{"compound": "ScInGa₂N₄", "space_group": "P2/m, no. 10", "system": "ε_[001] = +3%, uniaxial", "method": "PET-MAD-S 1.6+D3(BJ) (machine-learned potential)", "average volume per atom [Å³ per atom]": 10.7}
{"compound": "AgBiF4", "space_group": "I41/amd", "system": "+2.4% biaxial strain in the (001) plane", "method": "CAM-B3LYP", "average volume per atom [Å³ per atom]": 15.8}
{"compound": "Mg₃Zn₃S₂Se₄", "space_group": "Cm, no. 8", "system": "ε_[010] = +1%, uniaxial", "method": "GGA-PBEsol", "average volume per atom [Å³ per atom]": 23.1}
{"compound": "Na3TeF", "space_group": "Pm-3m", "method": "LDA", "average volume per atom [Å³ per atom]": 19.0}
{"compound": "TiWRuAl3", "space_group": "Amm2", "method": "GGA-PBEsol", "average volume per atom [Å³ per atom]": 14.6}
{"compound": "Ru3Pt2Ni", "space_group": "P4/mmm", "system": "+1.5% biaxial strain in the (100) plane", "method": "MACE-MPA-0 (machine-learned potential)", "average volume per atom [Å³ per atom]": 14.2}
{"compound": "Nb2GeC MAX phase", "space_group": "P63/mmc", "method": "MS-PBEl", "average volume per atom [Å³ per atom]": 14.3}
{"compound": "Y₂O₂BrI", "space_group": "P4mm, no. 99", "method": "r²SCAN+D3(BJ)-ATM", "average volume per atom [Å³ per atom]": 22.1}
{"compound": "Zr₂PdPt₃Al₂", "space_group": "P3m1, no. 156", "method": "optB86b-vdW", "average volume per atom [Å³ per atom]": 17.1}
{"compound": "stannite-type Cu₂ZnGeTe₄", "method": "PET-MAD-S 1.6 (machine-learned potential)", "average volume per atom [Å³ per atom]": 27.3}
{"compound": "SrCdCu₄O₆", "space_group": "Pmm2, no. 25", "method": "HSE", "average volume per atom [Å³ per atom]": 12.7}
{"compound": "CaAuHg₃", "space_group": "I4mm, no. 107", "method": "r²SCAN+D3(BJ)-ATM", "average volume per atom [Å³ per atom]": 24.4}
{"compound": "Be2Zn", "space_group": "Fd-3m", "method": "SCAN", "average volume per atom [Å³ per atom]": 9.8}
{"compound": "Cu3Au-type Pt₃Sn", "system": "(111) biaxial strain, ε = +0.5%", "method": "r²SCAN", "average volume per atom [Å³ per atom]": 16.4, "observed": "unstrained Pt3Sn (Pm-3m): volume = 16.00 Å³/atom (diffraction)"}
{"compound": "C-type Lu₂Si₂O₇", "method": "HSE", "average volume per atom [Å³ per atom]": 12.6, "observed": "volume = 12.51 Å³/atom (293 K, diffraction)"}
{"compound": "BeTe", "space_group": "F4̄3m, no. 216", "system": "(110) biaxial strain, ε = +2.4%", "method": "WC", "average volume per atom [Å³ per atom]": 22.9}